{"formula": "H₂InFeSe₄", "sg": "Pm", "xc": "DFT (r2SCAN)", "remark": "doubtful: it includes the strain energy of another functional's geometry", "heat of formation [eV/atom]": -0.1}
{"formula": "cubic SrTiO3", "sg": "Pm-3m", "case": "-3% biaxial strain in the (111) plane", "xc": "PET-OMAD-S (machine-learned potential)", "volume per atom [A^3/atom]": 11, "measured": "unstrained SrTiO3 (Pm-3m): volume 11.91 Å³/atom (diffraction)"}
{"formula": "Ca₃Cu₂FeO₆", "sg": "P4/mmm", "case": "biaxially strained by +1.5% in the (001) plane", "xc": "DFT-PBEsol", "D(E) averaged from about 0.4 eV below to about 0.4 eV above EF [states/eV per atom]": 0.313, "spin polarization near EF [%]": -45.07, "largest atomic spin magnetic moment [μB]": 2.919, "ΔE vs. the undeformed cell [meV/atom]": 6.341, "average in-plane stress (σxx + σyy)/2 (tensile > 0) [GPa]": 5.968}
{"formula": "LiPS₂", "sg": "P-3m1", "xc": "DFT (LDA)", "remark": "doubtful: it includes the strain energy of another functional's geometry", "heat of formation [eV/atom]": -0.7}
{"formula": "NbMoS₂Se₂", "sg": "P-6m2", "xc": "DFT (LDA)", "D(E) averaged from about 0.2 eV below to about 0.2 eV above EF [states/eV per atom]": 0.487}
{"formula": "rock-salt RbH", "sg": "Fm-3m", "case": "biaxially strained by +1.5% in the (001) plane", "xc": "vdW-DF-cx", "volume per atom [A^3/atom]": 28, "measured": "unstrained RbH (Fm-3m): volume 27.50 Å³/atom (diffraction)"}
{"formula": "InGa₂P₃", "sg": "R3", "xc": "DFT-PBEsol", "me* [m_e]": 0.12}
{"formula": "rock-salt SnAs", "xc": "PET-OMat-S (machine-learned potential)", "G_Hill [GPa]": 38.60, "VRH-averaged elastic modulus E [GPa]": 96.83, "single-crystal elastic constant C11 [GPa]": 163.0, "single-crystal elastic constant C12 [GPa]": 17.08, "single-crystal elastic constant C44 [GPa]": 24.47, "ν_VRH": 0.254}
{"formula": "BiGaO3", "sg": "P63/mmc", "xc": "DFT-PBE", "K0 [GPa]": 141}
{"formula": "ordered CdSn₀.₅Ge₀.₅O₃", "sg": "R3", "xc": "DFT-PBE", "calculated lowest direct bandgap [eV]": 0.595}
{"formula": "semi-Heusler MnCuSb", "case": "constrained to the MnPtSb lattice", "xc": "DFT-PBE", "net magnetic moment μ [μB per atom]": 1.5}
{"formula": "ordered W₀.₅Mo₀.₅S₁.₂₅Se₀.₇₅", "case": "2D sheet, uniaxially strained in-plane by +2.4%, normal to a shortest lattice vector", "xc": "optB88-vdW", "hole effective mass (harmonic mean over directions) [m_e]": 2.340, "ΔE vs. the undeformed cell [meV/atom]": 6.469, "2D uniaxial stress σ (positive in tension) [N/m]": 2.780}
{"formula": "Na2CoRuO4", "sg": "C2/m", "case": "+0.8% biaxial strain in the (100) plane", "xc": "DFT-PBE", "maximum distance from Co to its first-shell neighbors [angstrom]": 2.157, "out-of-plane strain normal to (100) [%]": -0.580}
{"formula": "ZnGa₂S₄", "sg": "Fd-3m", "xc": "PET-OMAD-S+D3(BJ) (machine-learned potential)", "heat of formation [eV/atom]": -0.8}
{"formula": "TiAl₃O₆", "sg": "R3", "xc": "MACE-MPA-0 (machine-learned potential)", "K0 [GPa]": 215}
{"formula": "ordered Hf₀.₅Zr₀.₅O₂", "sg": "Cmmm", "xc": "DFT (r2SCAN)", "calculated bandgap energy [eV]": 4.1}
{"formula": "ordered AlAs₀.₅Sb₀.₅", "sg": "R3m", "case": "at a pressure of 2 GPa", "xc": "GW (G0W0@PBEsol)", "calculated lowest direct bandgap [eV]": 1.361}
{"formula": "InBAs₂", "sg": "R3m", "xc": "PW91", "D(E) averaged from about 0.2 eV below to about 0.2 eV above EF [states/eV per atom]": 0.083}
{"formula": "CdSnSiGeO7", "sg": "P1", "case": "+1.2% uniaxial strain along [010]", "xc": "PET-OMAD-S (machine-learned potential)", "volume per atom [A^3/atom]": 13}
{"formula": "Cs3Cl2I", "sg": "P-6m2", "xc": "MACE-MPA-0 (machine-learned potential)", "heat of formation [eV/atom]": -1.9}
{"formula": "B1 LaS", "xc": "DFT-PBEsol", "remark": "without LO-TO splitting", "highest optical phonon frequency at Γ [1/cm]": 268}
{"formula": "HfGe₃O₈", "sg": "Pmmm", "xc": "SevenNet-0 (machine-learned potential)", "volume per atom [A^3/atom]": 11}
{"formula": "PbTiTe₃", "sg": "R3m", "xc": "DFT (r2SCAN)", "calculated bandgap energy [eV]": 0.0}
{"formula": "Be₂ZnF₆", "sg": "C222", "xc": "DFT (r2SCAN)", "unit-cell parameter a [angstrom]": 5.000, "b lattice parameter [angstrom]": 9.362, "lattice parameter c [angstrom]": 5.712, "theoretical density [g cm⁻³]": 2.452, "mean nearest-neighbor separation [angstrom]": 1.584}
{"formula": "Ti4Ge3C", "sg": "Pm", "xc": "DFT-PBEsol", "D(E) averaged from about 0.2 eV below to about 0.2 eV above EF [states/eV per atom]": 0.531}
{"formula": "TaHfN₂", "sg": "Imm2", "xc": "DFT-PBE", "theoretical density [g cm⁻³]": 14.05, "mean nearest-neighbor separation [angstrom]": 2.246, "unit-cell parameter a [angstrom]": 3.010, "b lattice parameter [angstrom]": 5.809, "lattice parameter c [angstrom]": 5.236, "⟨dNN⟩ (Hf site, 6-fold coordination) [angstrom]": 2.274}
{"formula": "HfNbTi₂O₈", "sg": "Pmmm", "case": "biaxially strained by +2% in the (100) plane", "xc": "DFT (r2SCAN)", "net magnetic moment μ [μB per atom]": 0.1}
{"formula": "Li2AsTaO6", "sg": "R3", "xc": "DFT-PBE", "heat of formation [eV/atom]": -2.1}
{"formula": "BaZrSb6", "sg": "C2/m", "case": "-2.4% biaxial strain in the (001) plane", "xc": "RPBE", "D(E) averaged from about 0.2 eV below to about 0.2 eV above EF [states/eV per atom]": 0.322}
{"formula": "Ag₂PbGeO₄", "sg": "P-3m1", "xc": "DFT (LDA)", "heat of formation [eV/atom]": -0.8}
{"formula": "AlIn", "sg": "P-6m2", "xc": "DFT-PBEsol", "volume per atom [A^3/atom]": 21}
{"formula": "ordered W₀.₅Mo₀.₅SSe", "sg": "P3m1", "xc": "GFN1-xTB (tight binding)", "remark": "doubtful: it relaxed to a cell whose proportions differ from the given one's by over 8%", "single-crystal elastic constant C33 [GPa]": 89.48, "single-crystal elastic constant C44 [GPa]": 10.34, "ν_VRH": 0.262}